[SevenNet-l3i5 (machine-learned potential)] MnFe3 in P63/mmc (remark: without LO-TO splitting): ω_max(Γ) = 233 1/cm
[DFT-PBEsol] lithium oxide (Li2O) in P42/mnm, #136, -0.75% uniaxial strain parallel to [100] (remark: without LO-TO splitting): ω_max(Γ) = 696 1/cm [lab value: unstrained Li2O (antifluorite, Fm-3m): highest zone-centre phonon 520 cm⁻¹ (powder, Raman spectroscopy)]
[rVV10] Al2Ba2Se5 in P-3m1, #164 (remark: without LO-TO splitting): ω_max(Γ) = 414 1/cm
[AM05] aluminum nitride (AlN) in Fm-3m, #225, -3.6% (001) biaxial strain (remark: without LO-TO splitting): ω_max(Γ) = 617 1/cm [lab value: AlN (F-43m): highest zone-centre phonon 646 cm⁻¹ (film, infrared spectroscopic ellipsometry)]
[PET-OMAD-S (machine-learned potential)] Al2InSb3 in Pmn21, #31 (remark: without LO-TO splitting): ω_max(Γ) = 321 1/cm
[DFT (r2SCAN)] LiYOSe in R3m (remark: without LO-TO splitting): ω_max(Γ) = 385 1/cm
[GFN1-xTB (tight binding)] Co3Si in P63/mmc, #194, +2.4% strain along the [0001] axis, no transverse cell relaxation (remark: without LO-TO splitting): ω_max(Γ) = 366 1/cm
[DFT-PBEsol] TiNb2AlC2 in P63/mmc (remark: without LO-TO splitting): ω_max(Γ) = 670 1/cm